{"compound": "ytterbium vanadium oxide (Yb2VO4)", "space_group": "P4_2/ncm", "method": "HSE06", "net magnetic moment μ [μ_B/atom]": 0.1}
{"compound": "PdS", "space_group": "P4/mmm", "experimental value": "PdS (P42/m): band gap 1.6 eV (approximate, n-type)", "method": "r²SCAN+rVV10", "computed VBM–CBM gap [eV]": 0.0}
{"compound": "intermetallic Co2IrPd2", "space_group": "P6_3/mmc", "method": "r2SCAN", "volume per atom [Å3/atom]": 13}
{"compound": "intermetallic Pd2MnGa", "space_group": "I4/mmm", "method": "r2SCAN", "site magnetic moment (max.) [μ_B]": 4.05, "μ_0M_s [T]": 0.88, "spin polarization ratio at the Fermi energy (absolute value) [%]": 20, "energy of the lowest non-ferromagnetic order relative to the ferromagnetic state [meV per magnetic atom]": 26}
{"compound": "intermetallic Fe2Ir2Al", "space_group": "I4/mmm", "method": "r2SCAN", "net magnetic moment μ [μ_B/atom]": 1.5}
{"compound": "SbPO4", "space_group": "P2_1/m", "method": "HSE06", "volume per atom [Å3/atom]": 15}
{"compound": "iron gallium chloride (Fe2Ga5Cl9)", "space_group": "I4mm", "method": "r²SCAN+rVV10", "ρ_calc [g/cm^3]": 3.54, "cohesive energy Ec [eV per atom]": 3.20}
{"compound": "osmium beryllium silicide (OsBeSi)", "space_group": "P4/nmm", "method": "r2SCAN", "formation energy [eV per atom]": -0.3}
{"compound": "LiMnTe2", "space_group": "Pna21", "method": "r2SCAN", "volume per atom [Å3/atom]": 30}
{"compound": "Pb2OF2", "space_group": "Pnma", "method": "r²SCAN+rVV10", "formation energy [eV per atom]": -2.1}
{"compound": "ordered MnSe0.5S0.5", "space_group": "P4mm", "method": "r2SCAN", "ρ_calc [g/cm^3]": 4.01, "E_compound − E_competing phases [meV atom⁻¹]": 66, "cohesive energy Ec [eV per atom]": 3.95}
{"compound": "IrTe6Cl3", "space_group": "R-3c", "system": "gap: HSE06, wavelength: 589, thickness: 500", "method": "an independent-particle absorption spectrum with spin-orbit coupling (PBE, with HSE06's shift)", "computed absorption onset offset E_onset − Eg including SOC [eV]": 0.43, "polarization anisotropy of the absorption onset with spin-orbit coupling [eV]": 0.02, "α at 589 nm with spin–orbit interaction [per μm]": 4.78, "solar cell efficiency limit η_max at 500 nm absorber thickness including spin-orbit interaction [%]": 19.9, "index of refraction at λ = 589 nm with spin–orbit interaction": 4.30, "SOC-included refractive-index anisotropy Δn at 589 nm": 0.636}
{"compound": "calcium lutetium oxide (Ca2Lu2O5)", "space_group": "R-3m", "method": "r2SCAN", "net magnetic moment μ [μ_B/atom]": 0.0}
{"compound": "barium lanthanum cobalt oxide (BaLa2CoO5)", "space_group": "I4/mcm", "method": "PBE", "volume per atom [Å3/atom]": 16}
{"compound": "lanthanum lutetium chloride (La2LuCl9)", "space_group": "P6_3/m", "method": "HSE06", "volume per atom [Å3/atom]": 26}
{"compound": "VNi2Be3", "space_group": "P6/mmm", "method": "r2SCAN", "volume per atom [Å3/atom]": 10}
{"compound": "Y2RbSbSe5", "space_group": "Pm", "method": "r²SCAN+rVV10", "volume per atom [Å3/atom]": 30}
{"compound": "Rb2Cu3ScF12", "space_group": "P1", "method": "r2SCAN", "current spin polarization P (maximized over direction) [%]": 0.0, "largest altermagnetic band splitting [eV]": 0.00, "average altermagnetic spin splitting [eV]": 0.000, "E(lowest non-altermagnetic order) − E(lowest altermagnetic order) [meV per magnetic atom]": -32.1}
{"compound": "GeTe2", "space_group": "Pna2_1", "method": "HSEsol", "computed minimum direct energy gap [eV]": 1.05, "ρ_calc [g/cm^3]": 5.54}
{"compound": "calcium manganese oxide (Ca4MnO5)", "space_group": "I4/mmm", "method": "r²SCAN+U", "volume per atom [Å3/atom]": 13}
{"compound": "intermetallic GdHg6In", "space_group": "P6_3/mmc", "method": "r2SCAN", "ρ_calc [g/cm^3]": 12.20, "E_compound − E_competing phases [meV atom⁻¹]": 63, "cohesive energy Ec [eV per atom]": 1.31, "total DOS at the Fermi energy [per eV per atom]": 0.58}
{"compound": "intermetallic TaNi2Be3", "space_group": "P6/mmm", "method": "r2SCAN", "formation energy [eV per atom]": -0.4}
{"compound": "intermetallic MgPd2", "space_group": "Immm", "method": "r2SCAN", "formation energy [eV per atom]": -0.5}
{"compound": "HfKAsTe", "space_group": "R3m", "method": "PBE", "volume per atom [Å3/atom]": 29}
{"compound": "intermetallic K2RhTl", "space_group": "Fm-3m", "method": "r2SCAN", "volume per atom [Å3/atom]": 30}
{"compound": "CsTlF3", "space_group": "R-3", "method": "r2SCAN", "r2SCAN electronic dielectric constant": 2.88}
{"compound": "ScMg", "space_group": "P-6m2", "method": "PBE", "formation energy [eV per atom]": 0.1}
{"compound": "Al2Si2O5F4", "space_group": "Cm", "method": "r2SCAN", "net magnetic moment μ [μ_B/atom]": 0.0}
{"compound": "LiScZrO4", "space_group": "Pmc21", "system": "compare: mixture", "method": "PBEsol against the same mixture", "PBEsol energy relative to the mixture of competing phases [meV atom⁻¹]": 46}
{"compound": "D4-ordered AgSbTe2", "experimental value": "AgSbTe2 (P4/mmm): volume 27.91 Å³/atom (293 K, diffraction)", "method": "PBE", "volume per atom [Å3/atom]": 29}
{"compound": "Ni2PdO4", "space_group": "Cmmm", "method": "r²SCAN+U", "volume per atom [Å3/atom]": 11}
{"compound": "lutetium iron hafnium oxide (LuFe2HfO6)", "space_group": "P2_1/m", "method": "r²SCAN+U", "site magnetic moment (max.) [μ_B]": 3.94, "μ_0M_s [T]": 0.00, "energy of the lowest non-ferromagnetic order relative to the ferromagnetic state [meV per magnetic atom]": -35}